Calculated properties

Crystal & Space group & Case & Theory & Result & experiment \\
\hline
GaAl2B2N5 & Cm & Mg substituting for Al (site 1 of 2), 25% Mg & PBEsol & lattice constant a 15.14 Å; lattice constant b 2.842 Å; lattice parameter c 4.247 Å; average distance from the dopant site to its 4 nearest neighbors 2.000 Å; ΔV$_{atom}$/V$_{atom}$ 1.633 % & - \\
ordered Mg$_{0.5}$Zn$_{0.5}$Te & R3m & aluminum incorporated on the zinc sublattice (AlZn) (site 1 of 2), site fraction 1/8 & r²SCAN & lattice constant a 4.476 Å; lattice parameter c 43.58 Å; average distance from the dopant site to its 4 nearest neighbors 2.718 Å; ΔV$_{atom}$/V$_{atom}$ 1.281 % & - \\
AgO & P42/mmc & B substituting for O, under -0.8% of biaxial strain in the (001) plane, 12.5% B & PBEsol & lattice constant a 3.201 Å; lattice parameter c 5.522 Å; average distance from the dopant site to its 4 nearest neighbors 2.085 Å; ΔV$_{atom}$/V$_{atom}$ -0.029 % & - \\
Mg$_2$SiO$_4$ & P$\bar{3}$m1 & sodium incorporated on the magnesium sublattice (NaMg) (site 1 of 2), dopant: Na, 25% & PBEsol & lattice constant a 5.991 Å; lattice parameter c 4.936 Å; average distance from the dopant site to its 6 nearest neighbors 2.279 Å; ΔV$_{atom}$/V$_{atom}$ 4.467 % & - \\
CdI2-type HfS$_2$ & - & chlorine incorporated on the sulfur sublattice (ClS), dopant: Cl, 12.5% & PBE+D3(BJ) & lattice constant a 3.579 Å; lattice parameter c 5.836 Å; average distance from the dopant site to its 3 nearest neighbors 2.646 Å; ΔV$_{atom}$/V$_{atom}$ -0.315 % & - \\
ordered InP$_{0.5}$As$_{0.5}$ & P$\bar{4}$m2 & lead incorporated on the indium sublattice (PbIn) (next to 4 P), dopant: Pb, 12.5% & LDA & lattice constant a 4.227 Å; lattice parameter c 11.92 Å; average distance from the dopant site to its 4 nearest neighbors 2.684 Å; ΔV$_{atom}$/V$_{atom}$ 2.977 % & - \\
ordered Ga$_{0.25}$Al$_{0.75}$N & P$\bar{4}$3m & zinc incorporated on the aluminum sublattice (ZnAl), site fraction 1/12 & PBEsol & lattice constant a 4.419 Å; average distance from the dopant site to its 4 nearest neighbors 2.002 Å; ΔV$_{atom}$/V$_{atom}$ 0.823 % & - \\
SmScIr4 & F-43m & - & PBEsol & lattice constant a 7.439 Å; ρ$_{calc}$ 15.56 g/cm³; mean nearest-neighbor separation 2.778 Å; mean interatomic distance between iridium and its 6 nearest neighbouring atoms 2.630 Å & - \\
beta-Si$_3$N$_4$ & - & carbon incorporated on the nitrogen sublattice (CN) (site 2 of 2), site fraction 1/16 & PBE & lattice constant a 7.723 Å; lattice parameter c 2.920 Å; average distance from the dopant site to its 3 nearest neighbors 1.824 Å; ΔV$_{atom}$/V$_{atom}$ 1.448 % & - \\
skutterudite LaOs$_4$As$_{12}$ & - & phosphorus incorporated on the arsenic sublattice (PAs), site fraction 1/24 & r²SCAN & lattice constant a 8.557 Å; average distance from the dopant site to its 4 nearest neighbors 2.452 Å; ΔV$_{atom}$/V$_{atom}$ -0.651 % & - \\
hexagonal Rb$_3$Sb & P6$_3$/mmc & tin incorporated on the antimony sublattice (SnSb), site fraction 1/6 & PBEsol & lattice constant a 6.308 Å; lattice parameter c 11.27 Å; average distance from the dopant site to its 11 nearest neighbors 3.964 Å; ΔV$_{atom}$/V$_{atom}$ 1.907 % & - \\
BaB2S4 & Cc & - & PBEsol & lattice constant a 6.654 Å; lattice constant b 15.64 Å; lattice parameter c 6.006 Å & a = 6.646, b = 15.7, c = 6.031 Å (diffraction structure determination, on the paper's own axes) \\
Si$_4$CGe$_3$ & R3m & aluminum incorporated on the silicon sublattice (AlSi) (site 1 of 4), dopant: Al, 25% & r²SCAN & lattice constant a 3.672 Å; lattice parameter c 38.38 Å; average distance from the dopant site to its 4 nearest neighbors 2.452 Å; ΔV$_{atom}$/V$_{atom}$ 1.000 % & - \\
Ge5Si3 & P3m1 & - & PBE & lattice constant a 3.979 Å; lattice parameter c 13.04 Å & - \\
GdScO$_3$ & Pnma & - & PBE & lattice constant a 5.774 Å; lattice constant b 8.015 Å; lattice parameter c 5.510 Å; ρ$_{calc}$ 6.517 g/cm³; mean nearest-neighbor separation 2.139 Å; shortest interatomic contact 2.096 Å & a = 5.481, c = 7.929 Å (orthorhombic perovskite, Pbnm setting, on the paper's own axes), density 6.638 g/cm³ (perovskite, from unit-cell volume) \\
In$_4$Ga$_3$P$_6$As & Cm & - & r²SCAN & lattice constant a 17.72 Å; lattice constant b 4.054 Å; lattice parameter c 9.944 Å & - \\
PtCuAl$_4$ & I422 & ruthenium incorporated on the platinum sublattice (RuPt), site fraction 1/4 & PBEsol & lattice constant a 6.069 Å; lattice parameter c 4.938 Å; average distance from the dopant site to its 10 nearest neighbors 2.543 Å; ΔV$_{atom}$/V$_{atom}$ -0.538 % & - \\
L21 VCo$_2$Sn & - & manganese incorporated on the vanadium sublattice (Mn$_{\mathrm{V}}$), site fraction 1/8 & PBE & lattice constant a 6.015 Å; average distance from the dopant site to its 8 nearest neighbors 2.633 Å; ΔV$_{atom}$/V$_{atom}$ -0.071 % & - \\
HfSnO$_4$ & Cmmm & - & PBEsol & lattice constant a 6.774 Å; lattice constant b 6.825 Å; lattice parameter c 3.195 Å; ρ$_{calc}$ 8.122 g/cm³; mean nearest-neighbor separation 2.073 Å; mean interatomic distance between tin and its 6 nearest neighbouring atoms 2.078 Å & - \\
calcite-type ScBO$_3$ & R$\bar{3}$c & - & PBE & lattice constant a 4.793 Å; lattice parameter c 15.46 Å & a = 4.754, c = 15.277 Å (powder, X-ray diffraction at ambient conditions) \\
Pb$_3$Sn$_2$S$_5$ & C2/m & arsenic incorporated on the sulfur sublattice (AsS) (site 2 of 3), site fraction 1/15 & PBE & lattice constant a 13.94 Å; lattice constant b 4.200 Å; lattice parameter c 10.29 Å; average distance from the dopant site to its 6 nearest neighbors 2.942 Å; ΔV$_{atom}$/V$_{atom}$ -0.680 % & - \\
ordered Cd$_{0.75}$Hg$_{0.25}$Se$_{0.25}$Te$_{0.75}$ & R3m & - & LDA & lattice constant a 8.966 Å; lattice parameter c 10.95 Å; ρ$_{calc}$ 6.533 g/cm³; mean nearest-neighbor separation 2.694 Å; mean interatomic distance between selenium and its 4 nearest neighbouring atoms 2.652 Å & - \\
MnNiTe$_2$ & R3m & - & rev-vdW-DF2 & lattice constant a 3.933 Å; lattice parameter c 20.71 Å; ρ$_{calc}$ 6.625 g/cm³; mean nearest-neighbor separation 2.559 Å; avg. interlayer spacing 6.903 Å & - \\
γ-CuBr & F$\bar{4}$3m & - & PBEsol & lattice constant a 5.609 Å & a = 5.68 Å (cubic) \\